Task: estimate the DFT (LDA) result for cubic Ba2FeI6 (space group Fm-3m) (remark: doubtful).
Answer: volume 34.3 Å³/atom

Q: What does MACE-MPA-0 (machine-learned potential) give for CdMnO2 (space group Pmmm)?
A: The volume is 12.7 Å³/atom.

Q: What does GFN1-xTB (tight binding) give for moissanite-6H (SiC) (P63mc before relaxation)?
A: The volume is 11.3 Å³/atom.
Measurements on it find a volume of 10.36 Å³/atom (6-layer polytype, diffraction).

Q: What does r2SCAN+D3(BJ) give for rhombohedral BiAlSb2Te6 (space group R3m)?
A: The volume is 31.8 Å³/atom.

Q: What does DFT-PBEsol give for trigonal CdZnSe2 (space group P3m1) (uniaxial strain ∥ [0001]: +1.5%)?
A: The volume is 25.3 Å³/atom.

Task: estimate the SevenNet-0 (machine-learned potential) result for orthorhombic GePbCSn (space group Pmm2) (external pressure of 4.5 GPa) (remark: doubtful: it relaxed to a cell whose proportions differ from the given one's by over 8%).
Answer: volume 22.5 Å³/atom

Q: What does MACE-MPA-0 (machine-learned potential) give for monoclinic Ru2CoNiSi8 (space group C2/m) ((001) plane strained biaxially by +2%)?
A: The volume is 14.3 Å³/atom.

Q: What does DFT-PBEsol give for SnSi6C3 (space group Cm)?
A: The volume is 13.7 Å³/atom.

Task: estimate the PET-OMat-S (machine-learned potential) result for orthorhombic ZrTiSi4 (space group F222) ((010) plane strained biaxially by +0.8%).
Answer: volume 15.7 Å³/atom

Task: estimate the DFT-PBE result for orthorhombic Y2Sc3Al2N7 (space group Imm2).
Answer: volume 11.7 Å³/atom

Task: estimate the PET-MAD-S 1.6 (machine-learned potential) result for trigonal Pt2NiCuAl5 (space group P3m1) (uniaxial strain ∥ [0001]: -1.5%).
Answer: volume 16.3 Å³/atom

Task: estimate the DFT-PBE result for hexagonal In3V3N8 (space group P-6) ((0001) plane strained biaxially by -1.6%).
Answer: volume 14.9 Å³/atom

Task: estimate the Stillinger-Weber (force field) result for CdZnS2 (space group P-4m2).
Answer: volume 22.2 Å³/atom

Q: What does DFT-PBE give for WMo2CrN4 (space group P3m1) (-0.5% biaxial strain in the (0001) plane) (remark: doubtful)?
A: The volume is 9.6 Å³/atom.

Task: estimate the GFN1-xTB (tight binding) result for zinc-blende GeC.
Answer: volume 12.4 Å³/atom

Task: estimate the CHGNet 0.3.0 (machine-learned potential) result for cubic NaTaO3 (space group Pm-3m).
Answer: volume 12.6 Å³/atom
As measured, NaTaO3 (Pm-3m) has a volume of 12.15 Å³/atom (diffraction).

Q: What does DFT-PBEsol give for tetragonal Cd2InPO2 (space group I4/mmm)?
A: The volume is 17.2 Å³/atom.

Task: estimate the rVV10 result for trigonal PbCl2 (space group P3m1).
Answer: volume 30.6 Å³/atom
Experiment gives PbCl2 (Pnma) a volume of 25.91 Å³/atom (diffraction).

Task: estimate the DFT-PBE result for cubic LiTaRu2 (space group Fm-3m).
Answer: volume 14.3 Å³/atom

Q: What does rev-vdW-DF2 give for hexagonal B2NSb (space group P-6m2)?
A: The volume is 15.7 Å³/atom.

Q: What does DFT-PBEsol give for monoclinic In (space group C2/m)?
A: The volume is 25.7 Å³/atom.
Experimentally, In (I4/mmm) has a volume of 26.14 Å³/atom (diffraction).

Task: estimate the DFT-PBEsol result for cubic Ba2LaPaO6 (space group Fm-3m).
Answer: volume 18.1 Å³/atom

Task: estimate the DFT (LDA) result for NaNbO3 (space group R3c).
Answer: volume 11.6 Å³/atom
When it is measured, the volume is 11.93 Å³/atom (84 K, diffraction).

Task: estimate the DFT (LDA) result for wurtzite GaP.
Answer: volume 20.1 Å³/atom
Experiment gives GaP (F-43m) a volume of 20.24 Å³/atom (diffraction).